DFT results

| Formula | Space group | Case | Functional | Remark | Result | observed |
|---|---|---|---|---|---|---|
| GaIn3P3As | Pm | - | DFT (PBEsol) | - | ρ_calc 4.891 g/cm3; average nearest-neighbour interatomic distance 2.469 Å; lattice parameter a 7.134 Å; unit-cell edge length b 4.109 Å; lattice parameter c 7.151 Å; lattice angle β of the conventional cell 109.5 degrees | - |
| PtNi₅Si₆ | #25 | - | DFT (r2SCAN) | - | B0 185 GPa | - |
| CoAl₅ | #123 | in the unit cell of AgAl₅ | hybrid DFT (HSE06) | - | calculated band gap 0.00 eV | - |
| H₄CrO₂Cl₂ | #12 | two-up, one-down spin sequence | DFT (LDA) | - | total magnetic moment per atom 0.15 Bohr magnetons per atom | - |
| NiPtF6 | R-3 | - | hybrid DFT (HSE06) | - | calculated band gap 4.44 eV | - |
| Cd₂ZnSe₂Te | #119 | - | AM05 | without LO-TO splitting | ω_max(Γ) 201 cm^-1 | - |
| Hf₂Zr₂NbS₁₀ | #156 | at p = 2 GPa | OFR2 | - | calculated band gap 0.00 eV | - |
| Ta₅VCoSb | #25 | - | hybrid DFT (HSE06) | doubtful | cell volume per atom 17.1 A^3/atom | - |
| KNp2Te6 | Immm | - | SevenNet-l3i5 (machine-learned potential) | - | B0 27 GPa | - |
| BaCa2Sn4 | Immm | - | hybrid DFT (HSE06) | - | calculated band gap 0.00 eV | - |
| Ni2Ag2In5Bi | P3m1 | +3% biaxial strain in the (0001) plane, other dimensions held | SevenNet-0 (machine-learned potential) | - | ΔE vs. the undeformed cell 15.05 meV/atom; average in-plane stress (σxx + σyy)/2 (tensile > 0) 3.319 GPa | - |
| yttrium disilicate | #227 | uniaxially strained by -0.5% along [110] | DFT (r2SCAN) | - | cell volume per atom 10.1 A^3/atom | unstrained Y2Si2O7 (C2/m): volume 12.92 Å³/atom (280 K, diffraction) |
| Pd₇Al | #139 | +1.6% equibiaxial strain in (001) | MACE-MPA-0 (machine-learned potential) | - | cell volume per atom 15.3 A^3/atom | - |
| Rh₈CuNi | #123 | at p = 4 GPa | DFT (r2SCAN) | - | cell volume per atom 13.1 A^3/atom | - |
| Nb₂CoCu | #139 | - | hybrid DFT (HSE06) | - | calculated band gap 0.00 eV | - |
| Mo2CrN | P63/mmc | - | DFT (LDA) | - | density of states within about 0.2 eV of the Fermi energy 1.208 states/eV per atom; highest spin magnetic moment among all atomic sites 0.001 μ_B | - |
| C18H10Cl2Bi2 | P21/c | - | rVV10 | - | cell volume per atom 13.4 A^3/atom | - |
| RuNiCoGa | #216 | - | HISS | - | density of states within about 0.2 eV of the Fermi energy 0.500 states/eV per atom; spin polarization near EF -68.28 %; highest spin magnetic moment among all atomic sites 1.855 μ_B | - |
| trirutile Ta₂VO₆ | - | -1% equibiaxial strain in (100) | DFT (r2SCAN) | not the ground state | highest spin magnetic moment among all atomic sites 2.430 μ_B; ΔE vs. the undeformed cell 2.015 meV/atom; average in-plane stress (σxx + σyy)/2 (tensile > 0) -2.639 GPa | - |
| lead zirconate | #167 | - | DD-r2SCANH | - | onset of the high-absorption region (α ≥ 10/μm) 4.691 eV; reflectivity at 589 nm 16.25 %; real part of the complex refractive index at 589 nm 2.351; imaginary part of the refractive index at 589 nm 0.000; real part of the complex refractive index at 193 nm 3.313; imaginary part of the refractive index at 193 nm 1.408 | PbZrO3 (Pbam): refractive index 2.16 (at 589 nm, least principal value) |
| Fe₇Mn₃PdNi₃ | #99 | - | DFT (r2SCAN) | doubtful; without LO-TO splitting | ω_max(Γ) 303 cm^-1 | - |
| Ba₄Cu₈SnBiAs₆ | #121 | - | PET-OMat-S (machine-learned potential) | - | formation energy -0.46 eV atom⁻¹ | - |
| CsCaClBr₂ | #63 | - | DFT (PBEsol) | - | conduction-band effective mass 0.69 m_0 | - |
| IrGa₄Al | #140 | -3.6% (001) biaxial strain, out-of-plane dimension fixed | DFT (LDA) | doubtful: the result may owe much to the strain of another method's geometry | density of states within about 0.4 eV of the Fermi energy 0.360 states/eV per atom | - |
| SrCu2GeS4 | I-42m | - | hybrid DFT (HSE06) | - | calculated band gap 2.11 eV | SrCu2GeS4 (trigonal): band gap 2.8 eV |
| PdPt₆ | #12 | - | EAM (force field) | - | arithmetic mean of the Voigt and Reuss shear moduli 63.75 GPa; Young's modulus (Voigt–Reuss–Hill average) 177.8 GPa; Poisson's ratio (Hill) 0.395; longitudinal wave speed cL in a polycrystal 4.260 km/s; speed of sound (shear waves, polycrystal) 1.775 km/s; θD from elastic constants 242.6 K | - |
| Fe₂PtMnNi₄ | #123 | - | DFT (LDA) | - | lowest optical phonon frequency at Γ (imaginary shown as negative) 125.7 cm^-1 | - |
| Na2Pt3O4 | Immm | - | LAK | - | harmonic average of the effective mass of holes over crystal directions 0.476 m_0 | - |
| Sr₂FeO₃Cl | #129 | in the unit cell of Ca₂FeO₃Cl | rev-vdW-DF2 | - | density of states within about 0.4 eV of the Fermi energy 0.410 states/eV per atom; spin polarization near EF -67.52 %; highest spin magnetic moment among all atomic sites 3.325 μ_B | unstrained Sr2FeO3Cl (P4/nmm): ordered moment 3.929 μB (for Fe, 4 K, neutron powder diffraction) |
| BaHfSb2O8 | P-3m1 | - | DFT (LDA) | doubtful: it includes the strain energy of another functional's geometry | formation energy -2.31 eV atom⁻¹ | - |
| TaMoAuAl₅ | #25 | - | r2SCAN+SOC | - | density of states within about 0.2 eV of the Fermi energy 0.282 states/eV per atom | - |
| Na2PbSiSe4 | I-42m | - | WC | - | formation energy -0.64 eV atom⁻¹ | - |